| crystal | symmetry | case | theory | remark | calculated bandgap energy [eV] | observed |
|---|---|---|---|---|---|---|
| HfCrN | P4/nmm | under uniaxial strain of +2% in the [001] direction | r2SCAN+rVV10 | - | 0.0 | - |
| AgAlSe2 | Pna2_1 | in the AgAlS2 lattice | r2SCAN+rVV10 | doubtful: a control may not isolate what it is meant to, or may not be quite as described | 2.4 | unstrained AgAlSe2 (I-42d): band gap = 2.5 eV |
| HfZrSbP | P-6m2 | in the HfZrAsP lattice | HISS | - | 0.0 | - |
| bromoform (CHBr3) | P6_3 | external pressure of 4 GPa | DFT (r2SCAN) | - | 3.7 | - |
| wurtzite ZnSe | P63mc | -2.25% uniaxial strain along [1-100], other dimensions held | MGGAC | - | 2.7 | unstrained ZnSe (hexagonal, P63mc): band gap = 2.79 eV |
| Be2Zn3S5 | R3m | under uniaxial strain of -1.2% in the [0001] direction | hybrid DFT (HSE06) | - | 3.9 | - |
| 2H-ScCuO2 | - | shear strain of +1.2% between the [1-100] and [11-20] directions | hybrid DFT (HSE06) | - | 3.7 | unstrained ScCuO2 (phase not stated): optical gap = 3.3 eV |
| La2Ir3CuGa4 | P-4m2 | +1% (110) biaxial strain | HSEsol | - | 0.0 | - |
| Pr2Zr2O5S2 | I4/mmm | -3% (001) biaxial strain | hybrid DFT (HSE06) | - | 2.6 | - |
| AsSb5 | Cm | -0.8% (001) biaxial strain | HSE06+D3(BJ) | doubtful | 0.2 | - |
| C4H4O2 | P2_1 | - | HSE06+D3 | - | 5.0 | - |
| FeAl6Ge2 | P-62m | - | DFT (r2SCAN) | - | 0.0 | - |
| cubic NaTaO3 | - | - | hybrid DFT (HSE06) | - | 3.8 | NaTaO3 (perovskite, Pnma): band gap = 4.0 eV (powder, diffuse reflectance) |
| LiRuO3 | R-3 | - | hybrid DFT (HSE06) | - | 0.2 | - |
| Fe3Ni | R-3m | - | r2SCAN+rVV10 | - | 0.0 | - |
| Sr4Te3 | R-3m | under uniaxial strain of -2.4% in the [1-100] direction | HSE12 | - | 0.0 | - |